Computed values

Zn<sub>3</sub>GeO<sub>4</sub> [No. 8] by HSE06@PBE -> calculated direct band gap 1.717 eV
gamma-LiAlO<sub>2</sub> by DFT-PBEsol -> V/N 10 Å³ per atom [lab value: volume = 10.52 Å³/atom (diffraction)]
Ti<sub>6</sub>BSnSi [No. 174] by PET-OMat-S (machine-learned potential) -> lowest Γ-point phonon frequency excluding acoustic modes (imaginary reported as negative) 124.2 cm-1
MgZnO<sub>2</sub> [No. 156], -1.5% biaxial strain in the (0001) plane by DFT-PBEsol (remark: without LO-TO splitting) -> highest phonon wavenumber at q = 0 (without LO–TO splitting) 549 cm-1
GaB<sub>2</sub>N<sub>2</sub>P [No. 8] by rVV10 (remark: doubtful) -> m<sub>e</sub>* 0.46 m0
RuNiAl<sub>4</sub> [No. 166] by DFT-PBEsol -> V/N 16 Å³ per atom
Co3Ni [P2/m], +0.5% uniaxial strain along [001] by EAM (force field) -> elastic strain energy 0.218 meV atom⁻¹, applied uniaxial stress (σ > 0 for tension) 1.220 GPa
SiGe7 [Cm], -1% biaxial strain in the (010) plane by DFT-PBE -> V/N 23 Å³ per atom
NaSbO3 [Pm-3m] by DFT (LDA) (remark: doubtful: it includes the strain energy of another functional's geometry) -> energy per atom referenced to the Pnma structure 101.5 meV atom⁻¹
BaSrRu<sub>2</sub>O<sub>6</sub> [No. 38], +2.4% uniaxial strain along [100] by DFT-PBEsol -> maximum first-shell Sr–neighbour separation r<sub>max</sub> 2.614 Å, average lateral strain -0.773 %
GeSi5 [P3m1], -2% biaxial strain in the (0001) plane by GFN1-xTB (tight binding) -> elastic strain energy 10.51 meV atom⁻¹, average in-plane stress (σ<sub>xx</sub> + σ<sub>yy</sub>)/2 (tensile > 0) -3.878 GPa
MgMn<sub>2</sub>Se<sub>3</sub> [No. 63] by DFT-PBE -> net magnetization 0.0 Bohr magnetons per atom